Calculated properties

rhombohedral NaZrS2 [R3m]; PBE; formation energy: -1.51 eV per atom
tetragonal BaRu2SnO6 [P4/mmm], under an applied pressure of 8 GPa; LDA; volume: 11.5 Å³ per atom
rhombohedral CdBe3SSe3 [R3m]; PBE; hole mass (harmonic mean over directions): 0.460 m_e
rhombohedral Be3HgS2Te2 [R3m]; PBE (remark: without LO-TO splitting); highest zone-center phonon frequency: 587 cm⁻¹
rhombohedral Ga5PSb4 [R3m]; PET-OMAD-S (machine-learned potential); elastic constant C44: 24.26 GPa
In2SbBi [P4mm], +2.4% biaxial strain in the (110) plane; LDA; volume: 29.1 Å³ per atom
orthorhombic Ba2BiNbO6 [Amm2]; HSE06@PBE; theoretical band gap: 1.77 eV [measured: Ba2BiNbO6 (double perovskite, R-3): band gap 2.8 eV (film, 300 K, UV-vis-NIR absorption)]
cubic LuYFe4 [F-43m]; PET-OMat-S (machine-learned potential); volume: 15.4 Å³ per atom